DFT results

Calculations on KSbTe2 (space group R3m, No. 160) with DFT-r2SCAN yield a volume per atom of 36 Å3/atom.
Experiment gives PoO2 (Fm-3m) a volume of 15.33 Å³/atom (diffraction). Calculations on polonium(IV) oxide (PoO2) (space group Fm-3m, No. 225) with LDA+SOC yield a volume per atom of 13 Å3/atom.
Calculations on Ta4Pd (space group I4/mmm, No. 139) with DFT-HSE06 yield a volume per atom of 17 Å3/atom.
Calculations on CsRb2KH4 (space group P4/mmm, No. 123) (-1.5% biaxial strain in the (001) plane) with DFT-HSE06 yield a volume per atom of 27 Å3/atom.
With r2SCAN+rVV10, we obtain for HfWS2Te2 (space group P3m1, No. 156) a volume per atom of 24 Å3/atom.
Calculations on Rb2AuCl (space group Fm-3m) with HSEsol yield a volume per atom of 32 Å3/atom.
Calculations on Sr2NbO4 (space group I4/mmm, No. 139) (at 20 GPa) with TM yield a volume per atom of 13 Å3/atom.
Calculations on HfZr3SSe7 (space group P3m1, No. 156) with r2SCAN+D3(BJ) yield a volume per atom of 25 Å3/atom.
Calculations on HgZnS2 (space group I-42d, No. 122) (at 4.5 GPa) with GAM yield a volume per atom of 22 Å3/atom.
Calculations on NaSbSe2 (space group R-3m, No. 166) with HSE12s yield a volume per atom of 26 Å3/atom.
With PET-MAD-S 1.6 (machine-learned potential), we obtain for YPd2Al (space group R-3m) a volume per atom of 19 Å3/atom.
Calculations on Zr3NiO (space group Cmcm) (-1% biaxial strain in the (001) plane) with HISS yield a volume per atom of 16 Å3/atom.
Calculations on Hf2SSe2Te (space group P3m1, No. 156) with r2SCAN+rVV10 yield a volume per atom of 26 Å3/atom.
With DFT-HSE06, we obtain for AuBiS2 (space group R-3m, No. 166) (-0.75% biaxial strain in the (0001) plane) a volume per atom of 28 Å3/atom.
Calculations on TaNbCu3Al3 (space group P4mm, No. 99) (+1.5% biaxial strain in the (001) plane) with DFT-HSE06 yield a volume per atom of 15 Å3/atom.
Calculations on KBiTe2 (space group R3m, No. 160) (at 3 GPa) with DFT-PBEsol yield a volume per atom of 33 Å3/atom.